First-principles data

With r²SCAN, we obtain for orthorhombic Ru2V (No. 71) a lowest zone-centre optic mode frequency (negative when imaginary) of 76.07 cm⁻¹.
Calculations on monoclinic WNb5 (No. 12) with PBEsol yield an elastic Debye temperature θD of 240.7 K.
Calculations on tetragonal SnSrNa2S4 (No. 121) with r²SCAN (remark: without LO-TO splitting) yield a maximum zone-center phonon frequency (no LO-TO splitting) of 346 cm⁻¹.
Calculations on tetragonal Ti4CN2 (No. 119) with HSEsol yield a computed energy band gap of 0.00 eV.
Calculations on hexagonal Ti2NAs (No. 194) with HSE06 yield a density of states within about 0.2 eV of the Fermi energy of 0.277 states/eV per atom, a modulus of rigidity (Hill average) of 126.6 GPa, a Young's modulus E in the Hill approximation of 314.2 GPa, a second-order elastic constant C11 of 331.1 GPa, a second-order elastic constant C12 of 126.3 GPa and a second-order elastic constant C13 of 133.9 GPa.
Calculations on tetragonal ordered W0.75Mo0.25 (No. 123) with vdW-DF yield an average volume per atom of 16.5 Å³/atom.
Calculations on tetragonal Ni2HfSi2 (No. 139) with HSE06 (remark: doubtful: it includes the strain energy of another functional's geometry) yield an E_form of -0.81 eV/atom.
With r²SCAN, we obtain for tetragonal SnAg2MgTe4 (No. 82) (+2.4% uniaxial deformation along [100]) a computed minimum direct band gap of 0.619 eV.
With r²SCAN, we obtain for cristobalite-type PNO (No. 24) (remark: without LO-TO splitting) a maximum zone-center phonon frequency (no LO-TO splitting) of 1293 cm⁻¹.
Calculations on CaGaAlS4 (Cmcm) with r²SCAN (remark: doubtful) yield a hole effective mass mh* harmonically averaged over directions of 1.383 m_0.
Calculations on hexagonal Cu3Ru5 (No. 187) with r²SCAN yield an average volume per atom of 13.0 Å³/atom.
With r2SCAN+rVV10, we obtain for orthorhombic In3Ni3Rh3Sc2Y (No. 44) (remark: doubtful: it includes the strain energy of another functional's geometry) a ScRhNiIn–YRhNiIn mixing energy (F-43m endmembers as reference) of 4.448 meV per atom.
With BLYP, we obtain for tetragonal ordered Ba0.8Ca0.2Te (No. 139) a computed energy band gap of 1.65 eV.
With r²SCAN, we obtain for cubic CuCo2Nb (No. 225) (under biaxial strain of -1.5% in the (001) plane) a density of states within about 0.2 eV of the Fermi energy of 0.329 states/eV per atom, an average vF of 3.579 10⁵ m/s, a ΔE vs. the undeformed cell of 1.554 meV per atom and a mean in-plane stress σ∥ (positive = tensile) of -1.092 GPa.
With r²SCAN, we obtain for θ-Al2O3 (C2/m) (+1% biaxial strain in the (001) plane) an average volume per atom of 9.5 Å³/atom. Experiment gives unstrained Al2O3 (C2/m) a volume of 9.37 Å³/atom (diffraction).
With r²SCAN, we obtain for hexagonal CaRbCO3F (No. 187) (in the RbSrCO3F lattice) a computed minimum direct band gap of 4.649 eV.
With SevenNet-l3i5 (machine-learned potential), we obtain for tetragonal AgRb2F5 (No. 123) (remark: without LO-TO splitting) a maximum zone-center phonon frequency (no LO-TO splitting) of 458 cm⁻¹.
Calculations on rhombohedral ZrAg2Cl6 (No. 148) with HSE06+D3(BJ) (remark: doubtful) yield an effective mass of electrons of 1.60 m_0.
Calculations on orthorhombic Ag3Li5 (No. 65) with PBEsol yield an average volume per atom of 15.5 Å³/atom.
With PBEsol, we obtain for orthorhombic Al5PAsSb3 (No. 44) (remark: doubtful) a static εr of 12.8.
Calculations on Ge3C5 (P1) with PBEsol yield a density of states within about 0.2 eV of the Fermi energy of 0.059 states/eV per atom, a modulus of rigidity (Hill average) of 77.35 GPa, a Young's modulus E in the Hill approximation of 194.8 GPa, a Poisson's ratio from the Hill-averaged bulk and shear moduli of 0.259, an aggregate compressional wave velocity VP of 6.899 km/s and a polycrystalline shear wave velocity of 3.934 km/s.
Calculations on monoclinic ZnHgCd2Te4 (No. 8) with HSE06 (remark: without LO-TO splitting) yield a maximum zone-center phonon frequency (no LO-TO splitting) of 168 cm⁻¹.
Calculations on tetragonal CuSr2 (No. 139) (in the Sr2Au lattice) with r2SCAN+SOC (remark: doubtful) yield a density of states within about 0.2 eV of the Fermi energy of 0.905 states/eV per atom and an average vF of 4.224 10⁵ m/s.
With r²SCAN, we obtain for orthorhombic Al4V3MnY2C2 (No. 69) (remark: not the ground state) a theoretical density of 4.582 g/cc, a ⟨dNN⟩ of 2.331 Å, a cell parameter a of 8.065 Å, a cell length b of 8.086 Å, a c-axis lattice parameter of 11.50 Å and an average V-site bond length (2 nearest neighbors) of 2.026 Å.
With PBEsol, we obtain for SrSc2O4 (Pnma) a lowest zone-centre optic mode frequency (negative when imaginary) of 90.02 cm⁻¹.
Calculations on orthorhombic ordered W0.5Mo1.5Nb (No. 65) with LDA (VWN) yield a density of states within about 0.2 eV of the Fermi energy of 0.538 states/eV per atom.
Calculations on orthorhombic Ru10TiTa (No. 44) with r²SCAN yield an average volume per atom of 14.0 Å³/atom.
Calculations on Ni2AgZn (Fm-3m) (at 16 GPa) with optB88-vdW (remark: without LO-TO splitting) yield a maximum zone-center phonon frequency (no LO-TO splitting) of 264 cm⁻¹.
With LDA, we obtain for monoclinic PdPtSe4 (No. 14) a computed minimum direct band gap of 0.668 eV.
Calculations on orthorhombic GaAu2Ni (No. 47) with PBEsol yield an E_form of -0.04 eV/atom.
Calculations on triclinic Sn2PbZnP3Sb (No. 1) ((100) biaxial strain, ε∥ = +1%, ε⊥ = 0) with LDA yield a computed energy band gap of 0.00 eV.
With TASK, we obtain for rhombohedral HfNa2TeO6 (No. 148) a hole effective mass mh* harmonically averaged over directions of 2.663 m_0.